First-principles data

compound	space group	case	functional	remark	result	experiment
CGePbSn	Pmm2	external pressure of 4.5 GPa	rev-vdW-DF2	-	density of states within about 0.2 eV of the Fermi level 0.239 states/eV per atom	-
vanadium iron germanide V6FeGe	Pm-3	-	MACE-MPA-0 (machine-learned potential)	without LO-TO splitting	top optical phonon 181 cm-1	-
BrCsI2Sn perovskite	P4/mmm	-1.5% isotropic strain within the (001) plane	r2SCAN	-	calculated smallest direct gap 0.389 eV	BrCsI2Sn (alloy, Pm-3m): band gap = 1.37 eV (film, optical absorption onset)
lithium nickel hydride Li2NiH4	I4/mmm	-	PBEsol	-	hole mass (harmonic mean over directions) 2.100 m_e; shear modulus (Hill average) 16.56 GPa; Young's modulus (Hill average) 42.93 GPa; elastic constant C11 101.2 GPa; elastic constant C12 4.37 GPa	-
VCl2I2	Cmmm	on the lattice of TaCl2I2	r2SCAN+D3(BJ)	-	net moment 0.20 μB/atom	-
PSeV2	P-6m2	-	PBE	-	density of states within about 0.2 eV of the Fermi level 0.662 states/eV per atom; mean Fermi velocity 2.991 10⁵ m/s	-
intermetallic CoRuAl2	P4/mmm	uniaxial strain ε = +1.5% along [001]	PBEsol	-	volume 12.4 Å³/atom	-
NbAsP	Cm	at 12 GPa	revTPSS	doubtful: the average over energy may be far from the value at the Fermi level itself, and can even change the other way	density of states within about 0.4 eV of the Fermi level 0.140 states/eV per atom	-
scandium zinc thallium carbide ScZnTlC2	P-4m2	-	PBE	doubtful	density of states within about 0.2 eV of the Fermi level 0.164 states/eV per atom	-
Pb5SSeTe3	I4mm	uniaxial strain ε = -1.6% along [001]	LDA	-	volume 29.3 Å³/atom	-
lutetium cobalt ruthenium boride Lu2CoRu5B4	Cmmm	+1% isotropic strain within the (010) plane	AM05	-	density of states within about 0.4 eV of the Fermi level 0.667 states/eV per atom; energy relative to the unstrained cell 3.347 meV/atom; mean in-plane stress, positive in tension 3.764 GPa	-
platinum zinc silicide Pt5ZnSi	P4/mmm	-	LDA	doubtful	density of states within about 0.2 eV of the Fermi level 0.619 states/eV per atom	-